DFT results

[HSE] 2H-WSSe in P63mc: theoretical band gap = 1.5 eV; vs expt.: WSSe (P3m1): optical gap = 1.89 eV (film, 1 layer, 4 K, reflectance contrast and photoluminescence)
[HSE06@PBE] ordered BeCd2Zn0.5Hg0.5Se4 in Cm: theoretical band gap = 1.5 eV
[DFT-LDA] alpha-La2S3, (010)-oriented surface, 6.1 Å slab: theoretical band gap = 1.7 eV; vs expt.: bulk La2S3 (phase not stated): band gap = 2.8 eV
[GGA-PBEsol] La2AlGaO6 in R-3: theoretical band gap = 4.3 eV
[HSE] GaAl3As3Bi in R3m, (11-20)-oriented surface, 6.2 Å slab: theoretical band gap = 0.6 eV
[PW91] ordered In0.8Ga0.2As0.4Sb0.6 in Cm: theoretical band gap = 0.0 eV
[HSE06@PBE] SrBr2 in Pnma: theoretical band gap = 5.5 eV
[DFT-LDA] Hf2CN in R-3m, (10-10) surface, 5.5 Å film: theoretical band gap = 0.0 eV
[r²SCAN] Hf2ZnN3I in P4/mmm: theoretical band gap = 0.0 eV
[SCAN] α-cristobalite SiO2, (100)-oriented surface, 10.0 Å slab: theoretical band gap = 2.7 eV; vs expt.: bulk SiO2 (quartz, P3121): band gap = 9.0 eV (approximate)
[DFT-LDA] PtPdSe2S2 in P-1, isolated sheet, 1 monolayer: theoretical band gap = 1.2 eV
[r²SCAN] NbNiO4 in P2/c, (001)-oriented surface, 9.9 Å slab: theoretical band gap = 0.6 eV
[WC] α-quartz GeO2 in P3121: theoretical band gap = 3.0 eV; vs expt.: band gap = 6.6 eV (hexagonal, quartz type)
[HSE06@PBE] AlSb, (110)-oriented surface, 13.2 Å slab: theoretical band gap = 1.3 eV; vs expt.: bulk AlSb (zincblende, F-43m): band gap = 1.62 eV
[PBE+D3] In2Ga2TeSe3 in P3m1: theoretical band gap = 0.0 eV
[PBEsol+D3] BiSbTe3 in C2/m, isolated sheet, N = 2 layers: theoretical band gap = 0.5 eV
[HSE06@PBE] ordered ZnS0.5Te0.5 in R3m: theoretical band gap = 1.1 eV; vs expt.: ZnS0.5Te0.5 (alloy): band gap = 2.36 eV
[PW91] TiSiC2 in R3m: theoretical band gap = 1.3 eV
[rev-vdW-DF2] AlScLu2O6 in R3: theoretical band gap = 4.7 eV
[HSE06@PBE] ordered Ga0.8Al0.2P in Imm2: theoretical band gap = 2.3 eV
[HSE06@PBE] ordered WS0.5Se1.5 in P21/m, isolated sheet, 1 monolayer: theoretical band gap = 2.2 eV
[HSE06@PBE] cotunnite (PbCl2), (010)-oriented surface, 6.7 Å slab: theoretical band gap = 3.6 eV; vs expt.: bulk PbCl2 (orthorhombic, Pnma): band gap = 4.86 eV (5 K, from n=1 and n=2 excitons, assumed hydrogenic, exciton series)
[PW91] MoNbN2 in P-6m2: theoretical band gap = 0.0 eV
[r2SCAN+D4] MgGaInO4 in R3m: theoretical band gap = 2.5 eV
[PBE0@PBE] Si2CN4 in Aea2, (100)-oriented surface, 8.3 Å slab: theoretical band gap = 5.8 eV
[revPBE] SnCu2Ag in P21/m, (010)-oriented surface, 4.5 Å slab: theoretical band gap = 0.0 eV
[GGA-PBE] Bi2NiPd in P-3m1, (10-10)-oriented surface, 3.7 Å slab: theoretical band gap = 0.0 eV
[HSE] Al12Ta, slab cut parallel to the (001) plane, film thickness ~8 Å: theoretical band gap = 0.0 eV
[GGA-PBEsol] Cu3InO2 in R-3m, (0001)-oriented surface, 6.5 Å slab: theoretical band gap = 0.9 eV
[PBE+D3(BJ)] In3Se2S in Cm, sheet, 2 layers: theoretical band gap = 1.2 eV
[LDA (VWN)] 2H-WTe2, isolated sheet, N = 3 layers: theoretical band gap = 0.9 eV; vs expt.: WTe2 (1T', 6-layer polytype): band gap = 0.06 eV (quantum spin Hall monolayer on bilayer graphene/6H-SiC, scanning tunneling spectroscopy)
[HSE06@PBE] ordered GaP0.5As0.5 in P3m1, (11-20)-oriented surface, 5.9 Å slab: theoretical band gap = 1.5 eV; vs expt.: bulk GaP0.5As0.5 (alloy, F-43m): band gap = 2.0 eV (300 K)